* fluorite-type SnO2 (space group Fm-3m): TM V/N 11.1 Å³ per atom; vs lab value: SnO2 (P42/mnm): volume = 11.92 Å³/atom (diffraction)
* Ga2AlBP3Sb (space group P3m1, no. 156), 1:1 superlattice: DFT (r2SCAN) V/N 20.0 Å³ per atom
* MoWCr4 (space group F-43m, no. 216), 1:1 superlattice: DFT (r2SCAN) V/N 12.8 Å³ per atom
* 1T-PdTe2: r2SCAN+D3(BJ) V/N 24.3 Å³ per atom; vs lab value: volume = 23.90 Å³/atom (113 K, diffraction)
* TaMoRh2 (space group P4/mmm, no. 123), 2:2 superlattice: SevenNet-l3i5 (machine-learned potential) V/N 15.5 Å³ per atom
* Sc2NiPd (space group P4/mmm), 3 + 3 superlattice: DFT (PBEsol) V/N 16.4 Å³ per atom
* Pb2HfZrO6 (space group Amm2, no. 38), 1:1 superlattice: DFT (r2SCAN) V/N 14.4 Å³ per atom
* VTe2 (space group P-3m1): r2SCAN+rVV10 V/N 25.9 Å³ per atom; vs lab value: VTe2 (C2/m): volume = 24.47 Å³/atom (diffraction)
* Y2CrFeIn (space group Pmma, no. 51), 2:2 superlattice: DFT (PBEsol) V/N 20.5 Å³ per atom
* Zr2Mn2GaGeC2 (space group P3m1, no. 156), 2:2 superlattice: PET-OMat-S (machine-learned potential) V/N 13.9 Å³ per atom
* Cs3RbSn4Bi2Sb2 (space group Cm, no. 8), 1:1 superlattice: MACE-MPA-0 (machine-learned potential) V/N 42.0 Å³ per atom
* ZrTiSi2O8 (space group I-4m2, no. 119), 1:1 superlattice: DFT (r2SCAN) V/N 10.4 Å³ per atom
* Bi4Se2S (space group R-3m, no. 166): r2SCAN+D3(BJ) V/N 29.9 Å³ per atom
* Co4Fe (space group R-3m, no. 166): EAM (force field) V/N 11.2 Å³ per atom
* Cu10AlIn (space group P-62m, no. 189), 1:1 superlattice: MACE-MPA-0 (machine-learned potential) V/N 12.9 Å³ per atom
* Ag5Pd5Sn2 (space group Pmmm, no. 47), 1:1 superlattice: DFT (PBEsol) V/N 16.3 Å³ per atom